FePdP (P4/nmm) was studied in PBEsol+DMFT, where its calculated band gap equals 0.00 eV. Within GGA-PBEsol, a (110) surface slab of AlHf (about 12 Å thick) is found to have a calculated band gap of 0.00 eV. the Al3V2(110) surface (P4/m, #83) (8.5 Å film) was studied in HSE06, where its calculated band gap equals 0.00 eV. Within HSE06, the In3AuCa3Ge2(10-10) surface (P-62m, #189) (12.7 Å film) is found to have a calculated band gap of 0.00 eV. CoSb2-type rhodium diphosphide was studied in v2-sregTM, where its calculated band gap equals 0.43 eV. In the lab, it shows an optical gap of 1.0 eV (powder, 298 K, approximate, diffuse reflectance). AlZnFe2 (P4/mmm, #123) was studied in PBEsol+SOC, where its calculated band gap equals 0.00 eV. Within HISS, a (110) surface slab of Ru3NbTi2 (about 9 Å thick ({110} on the underlying cubic axes), with Co for the outermost Ru) is found to have a calculated band gap of 0.00 eV. γ-Si3N4 (Fd-3m) was studied in QSGW, where its calculated band gap equals 5.47 eV. As measured, it has a band gap of 4.8 eV (cubic spinel, powder, soft X-ray absorption and emission spectroscopy). The (100) surface of Sr6MgAg (I4/mmm) (5.7 Å film) was studied in HSE06, where its calculated band gap equals 0.00 eV. In2Au5 (C2/c, #15) was studied in GGA-PBEsol, where its calculated band gap equals 0.00 eV. Within HSEsol, LiAgCdGeSe3Te (P1) is found to have a calculated band gap of 1.33 eV. Sc4AlAs3Se3 (Pmm2) was studied in HSE06, where its calculated band gap equals 2.16 eV. Within LDA, the W3V(110) surface (Fm-3m, #225) (4.4 Å film) is found to have a calculated band gap of 0.00 eV. Within LDA, CaYS2 (C2/m) is found to have a calculated band gap of 0.00 eV. Within HSE06+D3, an isolated sheet of TiZrI4 (Cm, #8) (2 layers) is found to have a calculated band gap of 0.48 eV. MoWSnSe3S3 (Cm, #8) was studied in r²SCAN+D3(BJ), where its calculated band gap equals 0.18 eV. ilmenite-type zinc metastannate (R-3, #148) was studied in HSE06@PBE, where its calculated band gap equals 3.32 eV. When it is measured, the optical gap is 3.7 eV (at an unstated temperature, by optical absorption). Within HSE06, the Al5Rh4Ru(101) surface (P4/mmm, #123) (5.8 Å film) is found to have a calculated band gap of 0.00 eV. Within HSE06@PBE, Mo4S3Te5 (Cm, #8) is found to have a calculated band gap of 0.81 eV. the silver aluminium sulfide(010) surface (Pna21, #33) (3.9 Å film) was studied in HSE06, where its calculated band gap equals 3.87 eV. Experimentally, bulk AgAlS2 (I-42d) has a band gap of 3.13 eV (single crystal, room-temperature gap). The (110) surface of IrBi2 (C2/m) (7.8 Å film) was studied in HISS, where its calculated band gap equals 0.00 eV. In the lab, bulk IrBi2 (monoclinic, P21/c) shows a band gap of 0 eV (a metal, no gap). Within HSE06, the Al4InY5(110) surface (P4/mmm, #123) (7.6 Å film) is found to have a calculated band gap of 0.00 eV. An isolated sheet of Sr2SeBr2 (R-3m, #166) (2 layers) was studied in HLE17, where its calculated band gap equals 4.35 eV. FeRh3Al2 (P4/mmm) was studied in HSE06, where its calculated band gap equals 0.00 eV. Within HSE06, Al3RhNb2 (P63/mmc, #194) is found to have a calculated band gap of 0.00 eV. Within HISS, Hf3B2 (P4/mbm) is found to have a calculated band gap of 0.00 eV. Within HSE06, the HgCd2Mg2S5(010) surface (Cm, #8) (4.1 Å film) is found to have a calculated band gap of 3.37 eV. Within mTASK, the cadmium metagermanate perovskite(100) surface (Pnma, #62) (10.6 Å film) is found to have a calculated band gap of 2.64 eV. Pb2MgSe3 (P-3m1, #164) was studied in optB86b-vdW, where its calculated band gap equals 0.25 eV. the Ti3ZrC2S2(11-20) surface (P3m1, #156) (4.8 Å film) was studied in HSE06, where its calculated band gap equals 0.00 eV. Within HSE12, the (110) surface of Ta4Ru5Zn (P4/mmm) (6.7 Å film) is found to have a calculated band gap of 0.00 eV. HfZrCoSi2 (C2/m) was studied in r²SCAN, where its calculated band gap equals 0.00 eV.